{"formula": "ordered Sn₀.₅Ge₀.₅O₂", "sg": "I4₁/a, tetragonal", "xc": "GGA-PBE", "volume [Å³/atom]": 10.8}
{"formula": "lead zirconium oxide", "sg": "Amm2, orthorhombic", "case": "under biaxial strain of +0.5% in the (010) plane", "observed": "unstrained PbZrO3 (Amm2): volume 14.36 Å³/atom (diffraction)", "xc": "PET-OMat-S (machine-learned potential)", "volume [Å³/atom]": 15.1}
{"formula": "C1 N2 Ta6", "sg": "C2/m, monoclinic", "case": "under biaxial strain of -2.4% in the (001) plane", "xc": "PET-OMat-S (machine-learned potential)", "volume [Å³/atom]": 13.4}
{"formula": "S1 Se2 Te1 Zn4", "sg": "P3m1, trigonal", "case": "under biaxial strain of +1.6% in the (0001) plane", "xc": "PET-OMat-S (machine-learned potential)", "volume [Å³/atom]": 24.8}
{"formula": "Ge3C", "sg": "R3m", "xc": "GGA-PBE", "volume [Å³/atom]": 17.9}
{"formula": "BaMg2Bi2", "sg": "P-3m1", "observed": "volume 33.63 Å³/atom (diffraction)", "xc": "DFT-LDA", "volume [Å³/atom]": 32.5}
{"formula": "trigonal selenium", "case": "uniaxial strain ε = -2% along [0001]", "observed": "unstrained Se (P3221): volume 27.10 Å³/atom (diffraction)", "xc": "PBE+D3(BJ)", "volume [Å³/atom]": 24.3}
{"formula": "Ag1 In1 O1", "sg": "P4/mmm, tetragonal", "xc": "DFT-LDA", "volume [Å³/atom]": 16.4}
{"formula": "Fe1 Li2 Mn1 O4", "sg": "P2, monoclinic", "case": "under biaxial strain of -0.5% in the (001) plane", "xc": "PET-OMat-S (machine-learned potential)", "volume [Å³/atom]": 9.4}
{"formula": "TiCoGe2", "sg": "Pmn21", "xc": "GGA-PBE", "volume [Å³/atom]": 14.7}
{"formula": "cubic lithium bismuthide", "xc": "RPBE", "volume [Å³/atom]": 19.7}
{"formula": "Si", "sg": "I-43m", "case": "+1.2% uniaxial strain along [001]", "observed": "unstrained Si (Fd-3m): volume 20.02 Å³/atom (300 K, diffraction)", "xc": "DFT-LDA", "volume [Å³/atom]": 21.8}
{"formula": "B2 Ga1 N2 P1", "sg": "P3m1, trigonal", "case": "under 5 GPa pressure", "xc": "DFT-LDA", "volume [Å³/atom]": 9.3}
{"formula": "Ge1 Ni3 Pd1 Si3", "sg": "Pm, monoclinic", "xc": "PET-OMAD-S (machine-learned potential)", "volume [Å³/atom]": 12.9}
{"formula": "GeSiO4", "sg": "Cmmm", "case": "+2% biaxial strain in the (001) plane", "xc": "PET-OMat-S+D3(BJ) (machine-learned potential)", "volume [Å³/atom]": 9.0}
{"formula": "ordered Sn₀.₁Si₀.₄Ge₀.₅", "sg": "Cm, monoclinic", "xc": "GFN1-xTB (tight binding)", "volume [Å³/atom]": 23.9}
{"formula": "Ir3 W1", "sg": "Pm3̄m, cubic", "observed": "Ir3 W1 (P63/mmc): volume 14.35 Å³/atom (diffraction)", "xc": "MS2", "volume [Å³/atom]": 14.2}
{"formula": "rock-salt germanium monoselenide", "observed": "GeSe (Pnma): volume 22.91 Å³/atom (diffraction)", "xc": "DFT-LDA", "volume [Å³/atom]": 21.0}
{"formula": "Al1 As2 Sb1", "sg": "P3m1, trigonal", "xc": "PET-OMat-S (machine-learned potential)", "volume [Å³/atom]": 27.9}
{"formula": "Ge1 Ni1 Pt1 Si1", "sg": "Pmc2₁, orthorhombic", "case": "under biaxial strain of -1% in the (001) plane", "xc": "PET-OMat-S (machine-learned potential)", "volume [Å³/atom]": 14.4}
{"formula": "C1 Ge1 Si1 Sn1", "sg": "P3m1, trigonal", "case": "under biaxial strain of +1.6% in the (0001) plane", "xc": "r2SCAN meta-GGA", "volume [Å³/atom]": 19.0}
{"formula": "Mg2AsBr", "sg": "R-3m", "case": "+1% biaxial strain in the (10-10) plane", "xc": "PET-OMAD-S (machine-learned potential)", "volume [Å³/atom]": 22.7}
{"formula": "NbN", "sg": "Fm-3m", "observed": "volume 10.52 Å³/atom (diffraction)", "xc": "DFT-LDA", "volume [Å³/atom]": 10.4}
{"formula": "Ce3 Tl1", "sg": "Pm3̄m, cubic", "xc": "r2SCAN meta-GGA", "remark": "doubtful", "volume [Å³/atom]": 29.3}
{"formula": "Ba1 S2 Sn1", "sg": "P2₁/c, monoclinic", "observed": "volume 28.57 Å³/atom (diffraction)", "xc": "MACE-MPA-0 (machine-learned potential)", "volume [Å³/atom]": 30.6}
{"formula": "Na2 Nb1 O6 Ta1", "sg": "R3̄, rhombohedral", "xc": "GGA-PBE", "volume [Å³/atom]": 12.2}
{"formula": "Nb1 S4 V1", "sg": "Pmma, orthorhombic", "xc": "GGA-PBE", "volume [Å³/atom]": 27.9}
{"formula": "ordered Hf₀.₅Ti₀.₅O₂", "sg": "I4̄m2, tetragonal", "xc": "PET-OMAD-S+D3(BJ) (machine-learned potential)", "volume [Å³/atom]": 12.4}
{"formula": "Ga1 I1 Sb1", "sg": "P3̄m1, trigonal", "xc": "vdW-DF-C09", "volume [Å³/atom]": 29.4}
{"formula": "manganese diboride", "sg": "P6/mmm, hexagonal", "observed": "volume 7.93 Å³/atom (diffraction)", "xc": "GGA-PBEsol", "volume [Å³/atom]": 7.4}
{"formula": "Co1 Pd1 Ru2 Si8", "sg": "R3m, rhombohedral", "xc": "PET-OMat-S (machine-learned potential)", "volume [Å³/atom]": 14.8}
{"formula": "antifluorite Na2S", "sg": "Fm-3m", "case": "+1.6% biaxial strain in the (001) plane", "observed": "unstrained Na2S (Fm-3m): volume 23.39 Å³/atom (diffraction)", "xc": "r2SCAN meta-GGA", "volume [Å³/atom]": 23.2}